At the MACE-MPA-0 (machine-learned potential) level, Lu6As2PSb3 in C2/m shows a volume per atom of 25.1 Å³/atom. At the DFT (r2SCAN) level, LaNi2In2B in P4/mmm shows a volume per atom of 17.5 Å³/atom. At the BEEF-vdW level, MgNa2SnSSe3 in Cm shows a volume per atom of 29.9 Å³/atom. At the DFT-PBEsol level, Ta2V3Nb in R-3m shows a volume per atom of 15.5 Å³/atom. At the hybrid DFT (HSE06) level, L10 MnPd in P4/mmm (-0.75% uniaxial strain along [110]) shows a volume per atom of 15.5 Å³/atom. In experiments on unstrained MnPd (P4/mmm), the volume is 14.84 Å³/atom (diffraction). According to DFT (r2SCAN), ordered Ga0.5Al0.5N in P-4m2 (at 5 GPa) has a volume per atom of 10.7 Å³/atom. According to AM05, ordered Cs0.5K0.5SbO2 in C2 (remark: doubtful: it relaxed to a cell whose proportions differ from the given one's by over 8%) has a volume per atom of 23.1 Å³/atom. At the r2SCAN+SOC level, L12 PtAu3 in Pm-3m shows a volume per atom of 16.9 Å³/atom. According to hybrid DFT (HSE06), Ga4NAs2Sb in I-4 has a volume per atom of 20.6 Å³/atom. At the DFT (r2SCAN) level, beta-HgS in F-43m shows a volume per atom of 26.2 Å³/atom. As measured, HgS (F-43m) has a volume of 25.05 Å³/atom (diffraction). According to DFT (r2SCAN), Cs3RbPd2Se4 in C2 has a volume per atom of 32.0 Å³/atom. At the DFT (LDA) level, Pt5RuGe2Si in Amm2 shows a volume per atom of 14.7 Å³/atom. According to SCAN+rVV10, ordered In0.25Ga0.25Al0.5As0.25P0.25Sb0.5 in P1 has a volume per atom of 26.2 Å³/atom. According to DFT (r2SCAN), SrIn2O4 (strontium indate) in Ama2 has a volume per atom of 17.5 Å³/atom. In the lab, SrIn2O4 (Pnma) shows a volume of 13.10 Å³/atom (diffraction). According to DFT-PBEsol, KH2N in P21/m has a volume per atom of 12.8 Å³/atom. In the lab, it shows a volume of 13.86 Å³/atom (diffraction). According to r2SCAN+D3(BJ), NbVO5 in Pmn2_1 has a volume per atom of 13.0 Å³/atom. At the DFT (r2SCAN) level, AlPS2Se2 in P1 shows a volume per atom of 24.9 Å³/atom. According to DFT-PBEsol, ordered Mg0.25Cd0.75O in P-4m2 has a volume per atom of 15.1 Å³/atom. According to r2SCAN+D3(BJ), SeICl in P1 has a volume per atom of 36.6 Å³/atom. At the PET-OMat-S (machine-learned potential) level, Pb6S5 in C2/m shows a volume per atom of 28.2 Å³/atom. According to DFT (r2SCAN), Al4N3As in Cm has a volume per atom of 13.0 Å³/atom. According to SCAN, Ba3ZnO in Pm-3m has a volume per atom of 32.3 Å³/atom. According to hybrid DFT (HSE06), ordered YIn0.5Ga0.5N2 in Amm2 has a volume per atom of 15.7 Å³/atom. According to rev-vdW-DF2, SrRu2Ge2 in I4/mmm has a volume per atom of 19.5 Å³/atom.